Simulation summary

formula, symmetry, case, theory, remark, total magnetic moment per atom [Bohr magnetons per atom], measured
Co-Cu-Al compound CoCuAl2, No. 123, under uniaxial strain of +0.75% in the [100] direction, DFT-PBE, -, 0.12, -
Ru-Rh-Co compound RuRhCo2, No. 156, biaxially strained by -1.5% in the (0001) plane, DFT-PBEsol, -, 0.74, -
iron cobalt nickel boride Fe2CoNiB2, No. 42, biaxially strained by +2.25% in the (001) plane, DFT (LDA), doubtful, 0.67, -
Fe-Rh-In compound Fe2Rh3In, No. 164, biaxially strained by +1% in the (11-20) plane, PBE+SOC, -, 1.40, -
magnesium nickel manganese oxide Mg3Ni3MnO8, No. 166, -, DFT-r2SCAN, -, 0.20, -
Mn-Ru-Co-Sn compound MnRuCo2Sn2, No. 164, fixed MnRuCo2Ge2 cell, DFT (LDA), -, 0.83, -
Mn-Fe-Pt-Ni compound MnFePtNi, No. 47, under uniaxial strain of +1.6% in the [100] direction, DFT-PBE, -, 1.77, -
niobium nickel boride Nb3Ni4B7, No. 63, -, DFT-PBE, -, 0.00, -
MnP-type FeAs, No. 62, applied [001]–[100] shear of +3.6%, DFT-PBE, -, 0.00, -
Br1 Mn2 P1, No. 8, under uniaxial strain of +1% in the [100] direction, DFT-PBE, -, 0.00, -
SrScFeMnO6, R3, -, PBE+U, -, 0.80, -
CsRb2Fe2F9, P63/mmc, -, PBE+U, -, 0.71, -
Co-Pt-Pd-Ni compound Co2PtPdNi4, No. 47, -, DFT-PBEsol, -, 0.89, -
cobalt nickel tin sulfide Co2NiSn2S2, No. 12, biaxially strained by -1.5% in the (001) plane, DFT-PBE, -, 0.17, -
Cl2 Cu3 O4 Sr2, No. 139, -, DFT-HSE06, -, 0.27, -
Mn-Co-Tl-Ga compound Mn2Co4TlGa, No. 166, -, DFT-PBE, -, 1.08, -
Co-Ag-Al compound CoAgAl2, No. 123, biaxially strained by -2% in the (001) plane, DFT-PBE, -, 0.11, -
lanthanum vanadium fluoride LaV2F11, No. 140, -, PBE+U, -, 0.14, -
tungsten rhenium sulfide W3ReS8, No. 187, -, WC, -, 0.00, -
cubic SrRuO3, -, -, MS2, not the ground state, 0.40, "SrRuO3 (orthorhombic distorted perovskite (GdFeO3 type), Pnma): saturation moment per atom = 0.28 μB (high-field magnetization)"
lithium nickel oxide LiNiO2, No. 123, biaxially strained by +0.75% in the (110) plane, DFT-PBE, -, 0.04, -
iron cobalt nickel boride FeCoNi2B4, No. 25, "60% unlike-species pairs, Pmm2 ordering", DFT-PBE, -, 0.18, -
AlFe3O6, R3, -, DFT-HSE06, -, 0.50, -
Os-Fe-Ni compound OsFeNi6, No. 12, -, DFT-PBEsol, -, 0.56, -